DFT results

Within rev-vdW-DF2, hexagonal GePBr [P63mc] (P = 1 GPa) (remark: without LO-TO splitting) is found to have a highest Γ-point phonon frequency of 338 cm⁻¹.
Within HSE06, monoclinic SnPb5Se3TeS2 [Cm] is found to have a calculated lowest direct bandgap of 0.589 eV.
When unstrained C13H6Cl2N3O2 (P21/c) is measured, the volume is 12.42 Å³/atom (293 K, diffraction). Within rVV10, monoclinic C13H6Cl2N3O2 [P21/c] (biaxial ε_∥ = -3%, (001) plane) is found to have an atomic volume of 11.4 Å³ per atom.
Within r2SCAN, tetragonal Fe7Pd [I4/mmm] is found to have a longitudinal wave velocity of the polycrystalline aggregate of 5.735 km s⁻¹, a S-wave velocity of the polycrystalline material of 2.926 km s⁻¹ and a θ_D from elastic constants of 423.0 K.
Within HSE03, K2NiF4-type Sr2CrO4 (uud state) is found to have a maximum atom-resolved spin moment of 1.637 Bohr magnetons.
As measured, HfCo2Sn (Fm-3m) has a saturation moment per atom of 0.5025 μB (polycrystal, SQUID magnetometry). HfCo2Sn [P42/mmc] (spins alternating (100) planes) was studied in PBEsol (remark: doubtful), where its net magnetization equals 0.00 μB/atom.
orthorhombic ordered Sn0.2Ge0.4Si0.4 [Imm2] (uniaxial [100] strain of +4.5%) was studied in PBEsol, where its calculated VBM–CBM gap equals 0.00 eV.
Within HSE06, orthorhombic BaMn3O4 [Cmmm] is found to have a calculated VBM–CBM gap of 0.00 eV.
tetragonal MoCu2 [I4/mmm] was studied in r²SCAN+D3(BJ), where its DOS near E_F (about ±0.2 eV) equals 0.604 states/eV per atom and its mean magnitude of the group velocity on the Fermi surface equals 5.532 10⁵ m/s.
Within r2SCAN, hexagonal FeCuSi [P63/mmc] (remark: not the ground state; doubtful) is found to have a frequency of the lowest Γ-point optical mode (negative values denote imaginary frequencies) of -54.48 cm⁻¹.
Within PBEsol, rhombohedral Mg2Hg3Zn2Se7 [R3m] is found to have an atomic volume of 26.3 Å³ per atom.
Within DD-RSH-CAM, Li3BiO4 [I-43m] (on the lattice of Li3NbO4) is found to have a calculated lowest direct bandgap of 4.555 eV and a median optical transition energy of 11.14 eV.
Within r²SCAN+D3(BJ), tetragonal ordered In0.5Al0.5P [P-4m2] is found to have a hole effective mass m_h* harmonically averaged over directions of 0.286 m₀.
Within PET-OMat-S (machine-learned potential), CuSnSiP3 [Cm] (remark: without LO-TO splitting) is found to have a highest Γ-point phonon frequency of 466 cm⁻¹.
PtNb2S6 [C2/m] (-2.4% biaxial strain in the (001) plane) was studied in GFN1-xTB (tight binding), where its DOS near E_F (about ±0.2 eV) equals 0.264 states/eV per atom.
cubic Pb3CdTe4 [P-43m] (fixed Pb3ZnTe4 cell) was studied in PBE0, where its calculated lowest direct bandgap equals 1.850 eV.